Calculated properties

According to PBE+D3(BJ), NbPtSe2Te2 (Pm) has a mean atomic volume of 22.7 Å^3/atom. At the PET-OMat-S (machine-learned potential) level, rutile-type SiO2 (at 2 gigapascals) shows a mean atomic volume of 8.0 Å^3/atom. When SiO2 (P42/mnm) at ambient pressure is measured, the volume is 7.77 Å³/atom (diffraction). At the DFT (PBEsol) level, ordered Ta0.5Nb0.5C (P-6) (+1.2% (0001) biaxial strain) shows a mean atomic volume of 12.1 Å^3/atom. According to DFT (PBE), WGeSi (Cmcm) has a mean atomic volume of 14.5 Å^3/atom. At the r2SCAN meta-GGA level, HfNbTi2O8 (Pmmm) (+1% biaxial strain in the (001) plane) shows a mean atomic volume of 11.5 Å^3/atom. At the SevenNet-0 (machine-learned potential) level, Eu3GaO (Pm-3m) (uniaxial [111] strain of +1.5%) shows a mean atomic volume of 24.6 Å^3/atom. According to PET-OMat-S (machine-learned potential), NbCoAl (Amm2) (uniaxial [010] strain of +0.5%) has a mean atomic volume of 14.2 Å^3/atom. According to DFT (PBE), 4H-Ag (initial structure: P63/mmc) has a mean atomic volume of 17.8 Å^3/atom. In experiments on it, the volume is 18.04 Å³/atom (diffraction). At the MACE-MPA-0 (machine-learned potential) level, ordered W0.25Mo0.75N (P3m1) (ordered, space group P3m1, 6% unlike pairs) shows a mean atomic volume of 9.9 Å^3/atom. According to DFT (PBE), B2 ScRu (Pm-3m) (-2.4% uniaxial strain along [001]) has a mean atomic volume of 16.3 Å^3/atom. Experiment gives unstrained ScRu (Pm-3m) a volume of 16.43 Å³/atom (diffraction). At the DFT (PBEsol) level, Nb5Co11 (P4mm) shows a mean atomic volume of 12.1 Å^3/atom. According to SevenNet-0 (machine-learned potential), SrAl2ZrO6 (P4/mmm) (at 9 GPa) has a mean atomic volume of 10.0 Å^3/atom. At the DFT (PBE) level, Pd3Nb2S8 (Pbam) (-1.5% (001) biaxial strain) shows a mean atomic volume of 21.0 Å^3/atom. According to PET-MAD-S 1.6 (machine-learned potential), TiO2 (Fd-3m) has a mean atomic volume of 24.2 Å^3/atom. In experiments on TiO2 (P42/mnm), the volume is 10.40 Å³/atom (diffraction). According to DFT (PBE), YNiGa (Pnma) has a mean atomic volume of 18.1 Å^3/atom. At the WC level, TaSiGeC (R3m) shows a mean atomic volume of 16.6 Å^3/atom. At the DFT (PBE) level, wurtzite HgSe (P63mc) shows a mean atomic volume of 30.9 Å^3/atom. When HgSe (F-43m) is measured, the volume is 28.07 Å³/atom (diffraction). At the SevenNet-l3i5 (machine-learned potential) level, Pb2ZrNbO6 (P4/mmm) (uniaxial [110] strain of +1.5%) shows a mean atomic volume of 14.5 Å^3/atom. At the PBE+D4 level, GaS (Fm-3m) shows a mean atomic volume of 17.6 Å^3/atom. In the lab, GaS (P63/mmc) shows a volume of 21.57 Å³/atom (diffraction). At the r2SCAN meta-GGA level, Cu2Se (Pn-3m) (at 3 gigapascals) shows a mean atomic volume of 22.1 Å^3/atom. Experiment gives Cu2Se (F-43m) at ambient pressure a volume of 16.60 Å³/atom (diffraction). At the PET-OMAD-S (machine-learned potential) level, TiSiO4 (P-6m2) (uniaxial [1-100] strain of +3%) shows a mean atomic volume of 20.6 Å^3/atom. At the PET-OMAD-S+D3(BJ) (machine-learned potential) level, Ba2ZrTiO6 (P4/mmm) (-3% biaxial strain in the (001) plane) shows a mean atomic volume of 12.8 Å^3/atom. According to DFT (PBE), Sr2CoWS6 (Fm-3m) (at 8 gigapascals) has a mean atomic volume of 19.0 Å^3/atom. At the SCAN level, 4H-SiC shows a mean atomic volume of 10.3 Å^3/atom. Experimentally, SiC (R3m) has a volume of 10.34 Å³/atom (diffraction). At the DFT (PBE) level, InGaO3 II shows a mean atomic volume of 12.1 Å^3/atom. In experiments on InGaO3 (P63/mmc), the volume is 11.42 Å³/atom (diffraction). At the PBE+U level, Rb2MnC2O6 (Fdd2) shows a mean atomic volume of 17.7 Å^3/atom. According to DFT (PBEsol), HfNb3N4 (Pm-3m) has a mean atomic volume of 10.7 Å^3/atom. At the SevenNet-l3i5 (machine-learned potential) level, Y2NAs (P3m1) (remark: doubtful: it relaxed to a cell whose proportions differ from the given one's by over 8%) shows a mean atomic volume of 24.6 Å^3/atom. According to DFT (PBEsol), InAlPSb (Pmm2) (uniaxial [001] strain of -1.2%) has a mean atomic volume of 26.9 Å^3/atom. At the DFT-LDA level, GaSb (R-3m) shows a mean atomic volume of 28.0 Å^3/atom. At the DFT (PBEsol) level, Co3In2O2 (R-3m) shows a mean atomic volume of 13.8 Å^3/atom. According to PET-OMat-S (machine-learned potential), HfNb4C2N3 (R3m) has a mean atomic volume of 11.4 Å^3/atom.